According to HSE06 hybrid DFT, ordered Sn0.125Ge0.875 [P3m1] has a theoretical band gap Eg of 0.00 eV. Measurements on Sn0.125Ge0.875 (alloy, Fd-3m) find a band gap of 0.49 eV (film, 4 K, photoluminescence peak).
At the DFT (PBEsol) level, Fr2Li3Cl5 [C2/m] shows a V/N of 26.7 Å³ per atom.
At the DFT-LDA level, PdIrGe [P4/nmm] shows a DOS near EF (about ±0.2 eV) of 0.693 states/eV per atom.
According to PET-MAD-S 1.6 (machine-learned potential), In3MgBa2 [Cm] (remark: without LO-TO splitting) has a highest Γ-point phonon frequency of 211 cm⁻¹.